Task: estimate the DFT-PBE result for a nanosheet of SnPt3Se8.
Answer: calculated band gap 1.02 eV

Q: What does PET-OMat-S (machine-learned potential) give for Ga5AlP3As3 (Pmm2) (+1% [001] uniaxial strain)?
A: The volume is 22.3 Å³/atom.

Q: What does RPBE give for Ta6NbC7 (R-3m) (pressurized to 6 GPa)?
A: The density of states within about 0.4 eV of the Fermi level is 0.303 states/eV per atom.

Q: What does DFT-PBE give for HfZrNb2O8 (P-4m2)?
A: The density is 7.301 g/cm³, the mean distance to the nearest neighbour is 2.055 Å, the lattice constant a is 3.586 Å, the lattice constant c is 10.32 Å and the mean distance from the Nb site to its 4 nearest neighbours is 2.043 Å.

Task: estimate the DFT (LDA) result for HfMoTe4 (Pm).
Answer: density of states within about 0.4 eV of the Fermi level 0.435 states/eV per atom

Q: What does DFT-r2SCAN give for Ti2MoCN2 (Imm2) (remark: doubtful: it includes the strain energy of another functional's geometry)?
A: The formation energy is -1.22 eV/atom.

Q: What does PBE+D3 give for NaSn2As2 (R-3m) (remark: doubtful: it includes the strain energy of another functional's geometry)?
A: The formation energy is -0.26 eV/atom.

Q: What does rev-vdW-DF2 give for HfZr3Se8 (R-3m) (pressurized to 7.5 GPa) (remark: doubtful)?
A: The density of states within about 0.4 eV of the Fermi level is 0.439 states/eV per atom.

Task: estimate the DFT-r2SCAN result for tiemannite (HgSe).
Answer: volume 29.7 Å³/atom
Experiment gives it a volume of 28.07 Å³/atom (diffraction).

Task: estimate the HSE06@PBE result for CaO (pressurized to 9 GPa).
Answer: calculated smallest direct gap 5.987 eV
As measured, CaO (NaCl type, Fm-3m) at ambient pressure has a smallest direct gap of 6.88 eV (single crystal, 2 K, direct gap at X point).

Task: estimate the PBE+U result for EuCo6Si6 (Immm).
Answer: largest spin moment on one atom 6.620 μB

Task: estimate the DFT-PBE result for Mg3ZnO4 (C2/m) (+1% biaxial strain parallel to (001)).
Answer: energy relative to the unstrained cell 1.636 meV/atom and mean in-plane stress, positive in tension 2.882 GPa

Q: What does LAK give for In3GaN4 (P3m1)?
A: The volume is 15.1 Å³/atom.

Q: What does HSE06@PBE give for elpasolite Cs2KInF6 ([110]–[001] shear strain: +4.5%)?
A: The calculated smallest direct gap is 7.669 eV.

Task: estimate the DFT-PBEsol result for a nanosheet of TaSTe (+4% equibiaxial in-plane strain).
Answer: calculated band gap 0.00 eV

Task: estimate the DFT-PBEsol result for LiCuS2 (Pnnm) (-4.5% biaxial strain in (010), no Poisson relaxation).
Answer: mean distance to the nearest neighbour 2.276 Å, shortest distance from S to its first shell of neighbours 2.200 Å and longest distance from S to its first shell of neighbours 2.200 Å